First-principles data

Task: estimate the MACE-MPA-0 (machine-learned potential) result for SrPbO₂ (#59) (remark: doubtful: it relaxed to a cell whose proportions differ from the given one's by over 8%).
Answer: formation energy -1.98 eV/atom

Q: What does DD-RSH-CAM give for InAl₃SbAs₃ (#156)?
A: The theoretical smallest direct gap is 1.254 eV.

Task: estimate the r2SCAN result for Mn₂Fe₂Ni (#107) (uniaxial strain ε = +1% along [001]).
Answer: net magnetic moment 2.81 μB/atom

Q: What does DD-r2SCANH+SOC give for Hf₂Sn₃S₁₀ (#164) (+5.4% shear deformation between [112̄0] and [0001])?
A: The theoretical smallest direct gap is 2.751 eV.

Q: What does MACE-MPA-0 (machine-learned potential) give for WNbS₂Se₂ (#160) (remark: doubtful: it includes the strain energy of another functional's geometry)?
A: The formation energy is -0.78 eV/atom.

Task: estimate the PBEsol result for FeRu3Pt8 (C2/m) (remark: not the ground state).
Answer: spin polarisation near the Fermi level 3.22 %, shear modulus (Hill average) 124.9 GPa, Young's modulus (Hill average) 327.2 GPa, highest zone-centre vibration of the computed cell 233.3 cm⁻¹, largest spin moment on one atom 3.098 μB and Poisson's ratio (Hill average) 0.310

Task: estimate the PBEsol result for Li2IrGa (F-43m).
Answer: density of states within about 0.2 eV of the Fermi level 0.286 states/eV per atom, mean Fermi velocity 8.358 10⁵ m/s, Drude plasma energy (mean over directions) 6.573 eV and resistivity times mean free path, ρλ (mean over directions) 10.11 10⁻¹⁶ Ω m²

Q: What does DD-RSH-CAM give for 3R-MoSe2 (R3m) (+0.5% uniaxial strain along [1-100])?
A: The theoretical band gap is 1.44 eV.
When MoSe2 (3-layer polytype, R3m) is measured, the optical gap is 1.51 eV (nanostructure, 2 layers, photoluminescence).

Task: estimate the r2SCAN+D4 result for 3R-copper aluminum dioxide (uniaxial strain ε = +0.8% along [112̄0]) (remark: without LO-TO splitting).
Answer: highest zone-center phonon frequency 778 cm-1
In experiments on unstrained CuAlO2 (delafossite, R-3m), the highest zone-centre phonon is 767 cm⁻¹ (powder, Raman spectroscopy).

Q: What does PBEsol give for Hf₃VC₂N₂ (#99) (remark: without LO-TO splitting)?
A: The highest zone-center phonon frequency is 676 cm-1.

Task: estimate the MACE-MPA-0 (machine-learned potential) result for CrPt₅ (#123).
Answer: lowest optical phonon at the zone centre (negative if imaginary) 49.10 cm⁻¹

Q: What does r2SCAN give for PtNiCuAl₃ (#156) (uniaxially strained by +2.4% along [11̄00], zero transverse strain) (remark: doubtful)?
A: The energy relative to the unstrained cell is 6.094 meV/atom.

Task: estimate the PBEsol result for Rh₂AuGe (#123) (cell parameters taken from Rh₂CuGe).
Answer: lowest optical phonon at the zone centre (negative if imaginary) 36.29 cm⁻¹

Q: What does PET-OMAD-S (machine-learned potential) give for Pb₄CdS₅ (#166)?
A: The shear modulus (Hill average) is 23.01 GPa, the Young's modulus (Hill average) is 60.92 GPa, the elastic constant C11 is 81.87 GPa, the elastic constant C12 is 42.51 GPa, the elastic constant C13 is 47.02 GPa and the elastic constant C33 is 81.82 GPa.

Task: estimate the r2SCAN result for Pd₂Tl₃ (#164).
Answer: density 12.34 g/cm³, mean distance to the nearest neighbour 2.820 Å, lattice constant a 4.766 Å, lattice constant c 5.651 Å and mean distance from the Tl site to its first shell of neighbours 3.078 Å

Task: estimate the HSE06 result for A15 Ti3Ir (Pm-3n).
Answer: volume 15.5 Å³/atom
Experiment gives Ti3Ir (Pm-3n) a volume of 15.71 Å³/atom (diffraction).

Q: What does PET-OMat-S (machine-learned potential) give for TiNiAg (#107)?
A: The formation energy is -0.19 eV/atom.

Task: estimate the GFN1-xTB (tight binding) result for InGa₂Al₃As₆ (#156) (under biaxial strain of +1.5% in the (0001) plane) (remark: without LO-TO splitting).
Answer: highest zone-center phonon frequency 349 cm-1

Q: What does GFN1-xTB (tight binding) give for lead monotelluride (PbTe) (#194) (uniaxial strain ε = -1.6% along [112̄0])?
A: The lowest optical phonon at the zone centre (negative if imaginary) is 57.69 cm⁻¹.

Q: What does mBEEF give for CsNaS (#166)?
A: The volume is 34.9 Å³/atom.
In experiments on CsNaS (P4/nmm), the volume is 30.43 Å³/atom (diffraction).

Task: estimate the HSE06 result for baria (BaO) (#136).
Answer: theoretical smallest direct gap 3.161 eV
As measured, BaO (NaCl type, Fm-3m) has a smallest direct gap of 3.98 eV (single crystal, 2 K, direct gap at X point).

Q: What does PET-OMAD-S (machine-learned potential) give for CsVOBr₂Cl₂ (#5)?
A: The volume is 28.9 Å³/atom.

Q: What does PET-OMat-S (machine-learned potential) give for Cs₂HfBr₅I (#107) (uniaxial strain ε = +2% along [110])?
A: The volume is 41.5 Å³/atom.

Task: estimate the SevenNet-0 (machine-learned potential) result for InSn (#123).
Answer: lowest optical phonon at the zone centre (negative if imaginary) 20.12 cm⁻¹

Task: estimate the AM05 result for SrRu₂S₄O₂ (#5) (under biaxial strain of -2% in the (001) plane).
Answer: density of states within about 0.2 eV of the Fermi level 0.568 states/eV per atom

Q: What does PBEsol give for ZrPtCu₂ (#123)?
A: The formation energy is -0.29 eV/atom.

Q: What does PBEsol give for GaIn₂P₃ (#44)?
A: The bulk modulus is 72 GPa.

Task: estimate the r2SCAN result for V₄AgAlC₂ (#187).
Answer: density 6.185 g/cm³, mean distance to the nearest neighbour 2.198 Å, lattice constant a 2.902 Å, lattice constant c 13.35 Å and mean distance from the Ag site to its 12 nearest neighbours 2.883 Å

Task: estimate the PBEsol result for YTl2BiSe2S2 (P2/m).
Answer: bulk modulus 46 GPa

Task: estimate the PBEsol result for Hf₂Nb₂C₃N (#47).
Answer: lowest optical phonon at the zone centre (negative if imaginary) 133.8 cm⁻¹

Q: What does r2SCAN give for TaNbAu₁₀ (#12)?
A: The formation energy is 0.05 eV/atom.

Q: What does PBEsol give for NiPd₃Co₄ (#21)?
A: The longitudinal speed of sound in a polycrystal is 5.614 km/s, the transverse speed of sound in a polycrystal is 2.852 km/s and the elastic Debye temperature is 413.7 K.